DFT-PBEsol gives Y3GeN3O2 (space group Fmm2) (+1.5% biaxial strain in the (001) plane, other dimensions held) a hole effective mass mh* harmonically averaged over directions of 0.967 mₑ, a strain energy Es of 6.115 meV atom⁻¹ and an average in-plane stress (tensile positive) of 5.376 GPa.

RPBE predicts that rubidium sodium bromide (Rb3Na2Br5) (space group I4/mmm, tetragonal) (ε_biax = +3% in the (001) plane) has a volume of 42.8 Å3/atom.

HSEsol predicts that a 2D slab of Sc2Se2Te (strained +2.4% along both in-plane axes) has a VBM depth below vacuum of 6.39 eV.

PET-MAD-S 1.6 (machine-learned potential) gives δ′-dititanium nitride (ε_biax = +1.6% in the (001) plane) a strain energy Es of 7.676 meV atom⁻¹ and an average in-plane stress (tensile positive) of 5.921 GPa.

DFT-PBEsol predicts that gallium aluminum arsenide (Ga2AlAs3) (space group Imm2, orthorhombic) (under uniaxial strain of +1.6% in the [010] direction) has a calculated minimum direct band gap of 0.504 eV.

HSE06@PBE predicts that Sn2GeSiO8 (space group Pm, monoclinic) (ε_biax = +1% in the (001) plane) has a calculated band gap of 2.82 eV.

DFT-PBEsol predicts that potassium copper manganese fluoride (K2CuMnF6) (space group Fm-3m, cubic) has an E_f of -2.37 eV atom⁻¹.

DFT-PBEsol gives ZnGeAs2 (space group R3m) a volume of 22.6 Å3/atom. In experiments on ZnGeAs2 (I-42d), the volume is 22.40 Å³/atom (diffraction).

DFT-PBE predicts that lanthanum bismuth aluminum oxide (La3BiAl2O9) (space group P4/mmm, tetragonal) (remark: doubtful) has an electronic DOS in a window of about ±0.4 eV centered on the Fermi energy of 0.116 states/eV per atom.

vdW-DF gives Sr3V2O8 (strontium orthovanadate) (space group R-3m, rhombohedral) (under uniaxial strain of -1.2% in the [0001] direction) a calculated band gap of 3.50 eV. Experiment gives unstrained Sr3V2O8 (R-3m) a band gap of 3.45 eV (powder, 295 K, UV-visible diffuse reflectance).

HSE06@PBE gives CdSO4 (anhydrous cadmium sulfate) (space group F-43m, cubic) (external pressure of 1.5 GPa) a calculated band gap of 5.53 eV.

DFT-PBE gives YSc6AlN8 (space group C2/m) (+1.6% uniaxial strain along [001], other dimensions held) a calculated band gap of 0.19 eV.

PET-MAD-S 1.6 (machine-learned potential) gives MgInS2I (space group P2/m) an E_f of -0.88 eV atom⁻¹.

DFT-r2SCAN gives Al4AsP3 (space group P-43m, cubic) a volume of 21.1 Å3/atom.

SevenNet-0 (machine-learned potential) gives potassium aluminum niobium oxide (KAlNb2O6) (space group I-42m, tetragonal) a lowest q = 0 optical phonon frequency ν_opt (minus sign if imaginary) of -169.1 cm^-1.

WC predicts that barium yttrium copper oxide (Ba2YCu3O8) (space group P4/mmm, tetragonal) has an electronic DOS in a window of about ±0.4 eV centered on the Fermi energy of 0.493 states/eV per atom.